Cr₂N (space group P-31m), compare: mixture
functional: LDA against the same mixture
LDA decomposition energy (compound minus competing-phase mixture): -228 meV per atom

LiNdO2 (space group Pnma)
functional: r2SCAN
formation energy: -3.00 eV/atom

HgZn₂F₆ (space group P-31m)
functional: r²SCAN+rVV10
density: 6.32 g cm⁻³
formation energy ΔE_cp relative to the most competing phases: 31 meV per atom
cohesive energy per atom: 3.29 eV/atom

BiAsO₄ (space group I4₁/a)
functional: r2SCAN
density: 7.60 g cm⁻³
formation energy ΔE_cp relative to the most competing phases: -136 meV per atom
cohesive energy per atom: 4.18 eV/atom
lab value: density 7.64 g/cm³ (tetrarooseveltite, scheelite type, from X-ray cell)

BiMgVO₅ (space group P2₁/c)
functional: r2SCAN
formation energy: -2.36 eV/atom

ZnSnF₆ (space group R-3)
functional: rev-vdW-DF2
density: 4.63 g cm⁻³
formation energy ΔE_cp relative to the most competing phases: -71 meV per atom

ScBe₂ (space group P6/mmm)
functional: r2SCAN
magnetic moment per atom: 0.00 μB per atom

Ta₆CN₂(2-1-12) surface (space group P-31m)
functional: r2SCAN
surface formation energy: 3.13 J/m^2

hafnon (HfSiO₄)
functional: r2SCAN
shear elastic modulus: 114 GPa
Young modulus: 296 GPa
lab value: Young's modulus 297 GPa (powder, nanoindentation)

Be₂Ga₅AlI₁₂ (space group P2₁)
functional: r²SCAN+rVV10
magnetic moment per atom: 0.00 μB per atom

ZnAl (space group P6₃/mmc)
functional: r2SCAN
magnetic moment per atom: 0.00 μB per atom

AcIr4B4 (space group I4/m)
functional: r2SCAN
density: 14.20 g cm⁻³
formation energy ΔE_cp relative to the most competing phases: 79 meV per atom
cohesive energy per atom: 6.84 eV/atom
density of states at the Fermi level: 0.42 per eV per atom